Simulation summary

1. V1 W3 in #65: r2SCAN N(E) within ~0.2 eV of E$_{F}$ 0.451 states/eV per atom
2. ordered Hg$_{0.75}$Cd$_{0.25}$ in #194: PBE (remark: doubtful) N(E) within ~0.2 eV of E$_{F}$ 0.307 states/eV per atom
3. Co1 Cu1 Ni1 in #8, uniaxial strain ∥ [010]: -1%: PBEsol N(E) within ~0.2 eV of E$_{F}$ 1.092 states/eV per atom, spin polarization near E$_{F}$ -68.98 %, maximum site-projected spin moment 1.621 μ_B, energy relative to the unstrained structure 0.809 meV atom⁻¹, uniaxial stress (tension positive) -2.499 GPa
4. Co1 Ge1 Ni3 Si3 in #6, -2.4% isotropic strain within the (001) plane: LDA N(E) within ~0.2 eV of E$_{F}$ 0.278 states/eV per atom, energy relative to the unstrained structure 14.44 meV atom⁻¹, mean in-plane normal stress in the tension-positive convention -8.372 GPa
5. Mo1 N1 in #194, uniaxial strain ∥ [0001]: +2.4%: r2SCAN (remark: doubtful: the average over energy may be far from the value at the Fermi level itself, and can even change the other way) N(E) within ~0.2 eV of E$_{F}$ 0.370 states/eV per atom
6. ordered Sn$_{0.4}$Ge$_{0.2}$Si$_{0.4}$ in #44: LDA N(E) within ~0.2 eV of E$_{F}$ 0.043 states/eV per atom
7. NiAuIn in P3m1: LAK N(E) within ~0.2 eV of E$_{F}$ 0.474 states/eV per atom
8. PdCoOS in R3m: PBEsol (remark: doubtful) N(E) within ~0.2 eV of E$_{F}$ 0.427 states/eV per atom
9. Cr1 Ni1 Te2 in #164: PBE N(E) within ~0.2 eV of E$_{F}$ 0.634 states/eV per atom, Fermi-surface average of v$_{F}$ 3.918 10⁵ m/s, spin polarization near E$_{F}$ 36.05 %, maximum site-projected spin moment 2.652 μ_B
10. Co2PtSi6 in Immm, on the lattice of Co2NiSi6: r2SCAN N(E) within ~0.2 eV of E$_{F}$ 0.209 states/eV per atom
11. Cu2 Ga1 Mn1 Se4 in #82, uniaxial strain ∥ [001]: -1%: PBEsol N(E) within ~0.2 eV of E$_{F}$ 0.319 states/eV per atom, spin polarization near E$_{F}$ 99.90 %, maximum site-projected spin moment 3.812 μ_B, energy relative to the unstrained structure 0.277 meV atom⁻¹, uniaxial stress (tension positive) -0.359 GPa
12. Y2PdInSn4 in P4/mmm, +1.5% uniaxial strain along [110]: PBEsol N(E) within ~0.2 eV of E$_{F}$ 0.494 states/eV per atom, energy relative to the unstrained structure 1.063 meV atom⁻¹, uniaxial stress (tension positive) 0.996 GPa
13. Ag1 As1 Cl1 Ni1 in #160, P = 20 GPa: PBE+rVV10L N(E) within ~0.2 eV of E$_{F}$ 0.478 states/eV per atom, Fermi-surface average of v$_{F}$ 3.700 10⁵ m/s
14. Al3 Ni1 W1 in #107, P = 2.5 GPa: PBE N(E) within ~0.2 eV of E$_{F}$ 0.629 states/eV per atom
15. HgGa in Aem2, on the lattice of InGa: PBE (remark: doubtful) N(E) within ~0.2 eV of E$_{F}$ 0.414 states/eV per atom
16. NiFe in Pm-3m: PBEsol N(E) within ~0.2 eV of E$_{F}$ 1.560 states/eV per atom, Fermi-surface average of v$_{F}$ 2.420 10⁵ m/s, spin polarization near E$_{F}$ -81.75 %, maximum site-projected spin moment 2.689 μ_B, energy per atom referenced to the R$\bar{3}$m structure 69.39 meV atom⁻¹; vs experimental value: Fe0.5Ni0.5 (alloy, Fm-3m): ordered moment 2.6 μB (for Fe, neutron diffraction and magnetometry)
17. Al1 Ga3 N3 P1 in #156, +0.75% isotropic strain within the (0001) plane: r2SCAN+D3(BJ) N(E) within ~0.2 eV of E$_{F}$ 0.054 states/eV per atom
18. Ge1 Ni1 Pt1 Si1 in #6, +2% isotropic strain within the (100) plane: PBEsol N(E) within ~0.2 eV of E$_{F}$ 0.282 states/eV per atom, mean in-plane normal stress in the tension-positive convention 4.513 GPa
19. C1 Nb4 P3 in #47, P = 20 GPa: rSCAN N(E) within ~0.2 eV of E$_{F}$ 0.491 states/eV per atom
20. Al1 Ga2 In1 Sb4 in #16: PBEsol (remark: doubtful) N(E) within ~0.2 eV of E$_{F}$ 0.398 states/eV per atom
21. B20 MnSi, +3% isotropic strain within the (111) plane: PBE N(E) within ~0.2 eV of E$_{F}$ 0.687 states/eV per atom, spin polarization near E$_{F}$ -46.03 %, maximum site-projected spin moment 1.075 μ_B, energy relative to the unstrained structure 26.54 meV atom⁻¹, mean in-plane normal stress in the tension-positive convention 11.65 GPa; vs experimental value: unstrained MnSi (cubic B20, P213): ordered moment 0.4 μB (for Mn, 0 K)
22. rutile NbO$_{2}$, P = 6 GPa: PBEsol N(E) within ~0.2 eV of E$_{F}$ 0.479 states/eV per atom
23. Pd1 Si2 Ti1 in #26, +1% biaxial strain parallel to (100), zero out-of-plane strain: r2SCAN N(E) within ~0.2 eV of E$_{F}$ 0.378 states/eV per atom
24. Mo1 Re1 S3 Se1, 2D form, uniaxial Δa/a$_{0}$ = -0.75%, with a the shortest lattice vector: LDA N(E) within ~0.2 eV of E$_{F}$ 0.437 states/eV per atom